First-principles data

* hexagonal ZnSe, -2% (0001) biaxial strain: PBE lattice constant a 3.969 Å, lattice constant c 6.728 Å, density 5.223 g/cm³, mean distance to the nearest neighbour 2.456 Å, shortest distance from Zn to its first shell of neighbours 2.456 Å, longest distance from Zn to its first shell of neighbours 2.481 Å [experiment: unstrained ZnSe (hexagonal, P63mc): a = 4, c = 6.54 Å; unstrained ZnSe (wurtzite, P63mc): density = 5.26 g/cm³ (300 K)]
* Ruddlesden-Popper TiSr$_{2}$O$_{4}$ (space group I4/mmm): PBE static dielectric constant 106 [experiment: static permittivity = 50]
* trigonal Al$_{8}$N$_{5}$P$_{3}$ (space group P3m1): rSCAN density of states within about 0.4 eV of the Fermi level 0.039 states/eV per atom
* cubic GeTe (space group Fm-3m): LDA volume 25 Å³ per atom [experiment: volume = 27.27 Å³/atom (diffraction)]
* rhombohedral Cs$_{6}$OCl$_{4}$ (space group R$\bar{3}$c), -2% (0001) biaxial strain: MACE-MPA-0 (machine-learned potential) energy relative to the unstrained cell 2.487 meV/atom, mean in-plane stress, positive in tension -0.500 GPa
* CuPt-ordered AlGaAs$_{2}$: PBE+D3(BJ) theoretical smallest direct gap 0.845 eV
* hexagonal NbZr$_{2}$C (space group P6$_{3}$/mmc): PET-OMat-S (machine-learned potential) volume 17 Å³ per atom
* wurtzite MgS: PBE0@PBE theoretical smallest direct gap 5.194 eV
* cubic AlOsBa$_{2}$Se$_{6}$ (space group Fm$\bar{3}$m): TPSS theoretical band gap 0.0 eV
* CrFeCl4 (space group Cm), -1.2% biaxial strain in the (001) plane: rev-vdW-DF2 longest distance from Fe to its first shell of neighbours 2.487 Å, strain normal to the (001) plane 0.873 %
* Ca2FeMoBi4 (space group P-4m2): MS2 density of states within about 0.2 eV of the Fermi level 0.515 states/eV per atom, spin polarisation near the Fermi level -9.29 %, largest spin moment on one atom 2.549 μB
* hexagonal MoTaAs$_{2}$Cl$_{2}$ (space group P$\bar{6}$m2): PBE+D3(BJ) volume 18 Å³ per atom